Simulation summary

Experimentally, CdEuGeS4 (Ama2) has a band gap of 2.5 eV. Within HSE06, CdEuGeS4 [Ama2, #40] (with r2SCAN cell and atomic positions) is found to have a calculated electronic band gap of 2.11 eV. Within HSEsol, CuBa2TeO6 [C2/m, #12] is found to have a formation energy of -1.95 eV/atom. Experimentally, MnS (F-43m) has a = 5.611 Å (sphalerite, 298 K, X-ray diffraction). β-manganese sulfide was studied in MS2, where its a equals 5.524 Å. AlB2-type terbium diboride was studied in LDA, where its formation energy equals -0.59 eV/atom. Yb-211 (CuYb2BaO5) was studied in revPBE, where its total magnetic moment per atom equals 0.11 μ_B/atom. When GaP (F-43m) is measured, the zone-centre TO phonon is 367.3 cm⁻¹ (sphalerite, 298 K, Raman scattering). GaP (gallium phosphide) was studied in MS2, where its zone-centre transverse optical phonon frequency equals 366 cm⁻¹. Experiment gives AlTa2C (P63/mmc) a bulk modulus of 251 GPa (by compression in a diamond-anvil cell). AlTa2C MAX phase [P63/mmc, #194] was studied in PET-OMat, Reuss's bound at 300 K, on a structure that the potential relaxed and DFT didn't, where its bulk modulus B equals 184 GPa. Ni2SiO4 [Fd-3m] was studied in r2SCAN+D4, where its calculated electronic band gap equals 2.64 eV. In the lab, Cu2Cs3I5 (Pnma) shows a = 10.147, b = 11.675, c = 14.386 Å (diffraction, on the paper's own axes). Within r2SCAN+D4, Cu2Cs3I5 [Pnma, #62] is found to have an a of 10.202 Å, a lattice parameter b of 11.665 Å and a lattice parameter c of 14.299 Å. Measurements on MnP4 (monoclinic 8-layer (8L), C2/c) find a band gap of 0.28 eV (single crystal, thermal gap, twice the resistivity activation energy, resistivity vs temperature). 2-manganese tetraphosphide was studied in r2SCAN0, where its calculated electronic band gap equals 2.53 eV. Na2ZnGe2Se6 [I4/mcm] (on the r2SCAN+rVV10 structure) was studied in G0W0@r2SCAN, where its calculated Eg (direct) equals 2.94 eV. Within rev-vdW-DF2, D03 GaFe3 is found to have a formation energy of -0.08 eV/atom. cubic CaZrO3 [Pm-3m] was studied in HSE06, where its calculated electronic band gap equals 4.90 eV. Within BLYP, MnGeO3 [Pbca] is found to have a formation energy of -1.59 eV/atom. When MnPSe3 (R-3) is measured, the ordered moment is 4.67 μB (for Mn, give or take 0.15, at 15 K, by neutron total scattering, on a powder). Within LDA, MnPSe3 (manganese phosphorus triselenide) [R-3, #148] is found to have a local spin moment on Mn of 1.74 Bohr magnetons. Measurements on SrB4O7 (Pmn21) find a formation enthalpy of -3332.6 kJ/mol (orthorhombic, 298 K). Within r²SCAN, SrB4O7 (strontium tetraborate) [Pmn21, #31] is found to have a formation energy of -2.81 eV/atom. As measured, Mg3Sb2 (P-3m1) has a formation enthalpy of -313 kJ/mol, or -0.649 eV/atom (trigonal, 298 K). Within revPBE+D3, Mg3Sb2 (magnesium antimonide) [P-3m1, #164] is found to have a formation energy of -0.36 eV/atom. As measured, Cu3SbSe4 (I-42m) has a band gap of 0.31 eV. famatinite-type Cu3SbSe4 was studied in HSE06+D3, where its calculated electronic band gap equals 0.31 eV. Measurements on RbAuCl4 (C2/c) find an optical gap of 2.37 eV (layered ABX4 type, monoclinic, powder absorption spectroscopy). Within HSEsol, RbAuCl4 (rubidium tetrachloroaurate) [C2/c, #15] is found to have a calculated electronic band gap of 3.34 eV. Within r2SCAN0, O'3-sodium nickel oxide [C2/m, #12] is found to have an effective isotropic shear modulus μ of 91.8 GPa, a Young's modulus of a randomly oriented polycrystal of 225 GPa, a Poisson coefficient ν in the isotropic approximation of 0.226, a c11 of 233 GPa, a c12 of 75.7 GPa and a c13 of 59.6 GPa. When Zn (P63/mmc) is measured, the C33 is 61 GPa (hcp, single crystal, 298 K), the C44 is 38.3 GPa (hcp, single crystal, 298 K) and the C66 is 63.6 GPa (hcp, 295 K). hcp Zn [P63/mmc] was studied in r2SCAN+rVV10, where its c33 equals 76.4 GPa, its c44 equals 50.5 GPa and its c66 equals 78.1 GPa. Within optB86b-vdW, zinc-blende boron antimonide is found to have a formation energy of 0.36 eV/atom. Experiment gives K4Nb6O17 (Pna21) a volume of 15.55 Å³/atom (diffraction). Within r2SCANh, K4Nb6O17 [Pna21] is found to have a volume of 15.5 Å^3/atom. In the lab, Ag8SiS6 (Pna21) shows a = 15.024, b = 7.428, c = 10.533 Å (diffraction, on the paper's own axes). Within LAK, Ag8SiS6 [Pna21] is found to have an a of 15.454 Å, a lattice parameter b of 7.701 Å and a lattice parameter c of 10.890 Å. When KHF2 (I4/mcm) is measured, a = 5.668, c = 6.801 Å (X-ray diffraction). Within r²SCAN, α-potassium bifluoride [I4/mcm, #140] is found to have an a of 5.613 Å and a lattice parameter c of 6.732 Å. In experiments on KInTe2O6 (Pnma), the volume is 16.01 Å³/atom (298 K, diffraction). KInTe2O6 [Pnma, #62] was studied in PBE, where its volume equals 17.4 Å^3/atom. Measurements on ZnEu2BaO5 (Pnma) find a = 7.179, b = 12.536, c = 5.791 Å (orthorhombic green phase (BaY2CuO5 type), (Pbnm setting, x-ray powder Rietveld refinement, on the paper's own axes). ZnEu2BaO5 [Pnma, #62] was studied in r2SCAN+rVV10, where its a equals 12.478 Å, its lattice parameter b equals 5.759 Å and its lattice parameter c equals 7.160 Å. Experimentally, VAlTe2O8 (P21/c) has a = 7.935 Å (298 K, X-ray diffraction, on the paper's own axes). Within HSE06, VAlTe2O8 [P21/c, #14] is found to have an a of 8.248 Å, a lattice parameter b of 4.839 Å, a lattice parameter c of 17.660 Å and a lattice parameter β of 112.32 degrees. In the lab, CuTe (Pmmn) shows a volume of 22.45 Å³/atom (diffraction). vulcanite copper monotelluride was studied in AM05, where its volume equals 23.8 Å^3/atom. When CeSi (Pnma) is measured, a = 8.3, b = 3.955, c = 5.952 Å (diffraction, on the paper's own axes). CeSi (cerium monosilicide) [Pnma, #62] was studied in r2SCAN+D3, where its a equals 8.220 Å, its lattice parameter b equals 3.934 Å and its lattice parameter c equals 5.926 Å. When Ni3TeO6 (R3) is measured, the ordered moment is 2.03 μB (for Ni, neutron powder diffraction). Ni3TeO6 (nickel orthotellurate) [R3, #146] was studied in optB86b-vdW, where its local spin moment on Ni equals 1.47 Bohr magnetons. pseudo-hollandite Cr5TlSe8 was studied in LAK, where its total magnetic moment per atom equals 1.07 μ_B/atom.